ordered CdS0.75Se0.25 [Cm, no. 8] by PET-OMAD-S (machine-learned potential) -> formation energy from the elements -0.6 eV atom⁻¹
ZnAl2Se4 [P-42m], +0.75% uniaxial strain along [110] by PBEsol -> static dielectric constant κ 9
Pb2Ag2SeTeF2 [P4mm, no. 99] by r2SCAN -> electron effective mass 0.57 m_e
ordered YSc0.5In0.5N2 [P4mm, no. 99], -2% biaxial strain in the (001) plane by PBEsol -> cell volume per atom 13 Å^3/atom
ordered Zr2Si0.5Ge0.5 [Imma, no. 74] by r2SCAN -> D_calc 6.474 g/cm^3, average nearest-neighbor distance 2.788 angstrom, lattice parameter along the a axis 5.575 angstrom, b 5.576 angstrom, lattice parameter c 15.37 angstrom, mean bond length between the Si site and its 9 nearest neighbours 2.864 angstrom
ordered Cd2Se0.5S0.5Po [I-4, no. 82] by HSE06 -> cell volume per atom 32 Å^3/atom
ScGe [Cmcm], +1.5% shear strain between [001] and [100] by PET-OMAD-S (machine-learned potential) -> lowest zone-center optical phonon frequency (negative if imaginary) 107.5 cm^-1
Ba2AlTaO6 [Fm-3m, no. 225], at 4 GPa by PBEsol -> theoretical Eg (direct) 3.629 eV
V5Ag [Cmmm, no. 65] by r2SCAN -> D_calc 7.236 g/cm^3, average nearest-neighbor distance 2.478 angstrom, lattice parameter along the a axis 4.466 angstrom, b 12.28 angstrom, lattice parameter c 3.035 angstrom, mean bond length between the Ag site and its 14 nearest neighbours 2.840 angstrom
hexagonal Na3Sb, at 8 GPa by CHGNet 0.3.0 (machine-learned potential) -> cell volume per atom 23 Å^3/atom [expt.: Na3Sb (P63/mmc) at ambient pressure: volume = 29.48 Å³/atom (diffraction)]
Al5Sb3Se3 [Pmm2, no. 25] by HSEsol -> theoretical Eg (direct) 1.409 eV
YAu2As2 [P-3m1, no. 164] by HISS+SOC -> theoretical band-gap energy 0.0 eV
GaP [P42/mnm] by r2SCAN -> max. Γ phonon freq. (computed cell) 398.6 cm^-1
ordered Mg0.25Zn1.75Ge [P-43m, no. 215] by HSE06 (remark: doubtful: the cell and its end members may not have kept one structure) -> Mg2Ge–Zn2Ge mixing energy (Fm-3m endmembers as reference) 2.371 meV atom⁻¹
CaZn2As2 [P-3m1, no. 164] by PBEsol -> shear modulus (VRH average) 34.35 GPa, VRH Young's modulus 87.48 GPa, C11 132.6 GPa, C12 40.02 GPa, C13 31.53 GPa
ordered Cd0.5Zn0.5Te [P3m1, no. 156] by r2SCAN -> formation energy from the elements -0.5 eV atom⁻¹
K4H2ClBr [P2/m], at 6 GPa by WC -> cell volume per atom 22 Å^3/atom
Hf5TiS6 [P-62m, no. 189], -1% biaxial strain in the (0001) plane by r2SCAN -> εzz (z normal to the (0001) plane) 0.682 %
VMnFeSn [F-43m, no. 216], on the lattice of TaMnFeSn by r2SCAN (remark: doubtful) -> theoretical band-gap energy 0.0 eV
Ti5VCN5 [P3m1, no. 156] by PBEsol -> cell volume per atom 9 Å^3/atom
BaCaBeSb2 [Cmc21, no. 36], at 2 GPa by r2SCAN -> lattice parameter along the a axis 4.508 angstrom, b 17.75 angstrom, lattice parameter c 7.198 angstrom, D_calc 4.957 g/cm^3, average nearest-neighbor distance 2.877 angstrom, d_min(Be–first shell) 2.634 angstrom
cubic BAs [F-43m, no. 216] by HSE06 (remark: doubtful: it includes the strain energy of another functional's geometry) -> formation energy from the elements -0.1 eV atom⁻¹
Y3PdIn2Al3 [P-62m, no. 189] by PBEsol -> formation energy from the elements -0.7 eV atom⁻¹
WRu2Cu [Fm-3m] by vdW-DF3-opt1 -> density of states within about 0.2 eV of the Fermi energy 1.067 states/eV per atom, mean Fermi velocity ⟨vF⟩ 3.174 10⁵ m/s
Mo3VSi4 [Pmmm, no. 47] by MN15-L -> theoretical band-gap energy 0.0 eV
hexagonal La2O3 [P-3m1] by AM05 -> theoretical Eg (direct) 3.961 eV [expt.: La2O3 (C-form, Ia-3): optical gap = 5.6 eV (film, onset of strong absorption, UV absorption edge)]
SnGe2C [R3m, no. 160], at 4 GPa by r2SCAN -> cell volume per atom 19 Å^3/atom
Mn5Si [Cmmm], at 6 GPa by PBEsol+DMFT -> maximum dynamically screened moment of a d shell in the paramagnetic state 2.249 μB, max. d-shell μ_inst 2.744 μB
TaVTi4Ga2 [I4/mmm, no. 139] by PBEsol -> density of states within about 0.2 eV of the Fermi energy 1.241 states/eV per atom, spin polarization near EF -8.97 %, shear modulus (VRH average) 48.42 GPa, VRH Young's modulus 130.3 GPa, C11 219.9 GPa, C12 72.41 GPa
Na2LaTlI6 [R3, no. 146], at 1 GPa by vdW-DF -> cell volume per atom 43 Å^3/atom
Yb3LuCo8 [P-4m2, no. 115] by optB88-vdW (remark: doubtful: it includes the strain energy of another functional's geometry) -> YbCo2–LuCo2 mixing energy (Fd-3m endmembers as reference) -12.82 meV atom⁻¹
ordered CdS0.6Se0.2Te0.2 [Imm2, no. 44] by r2SCAN (remark: doubtful) -> static dielectric constant κ 10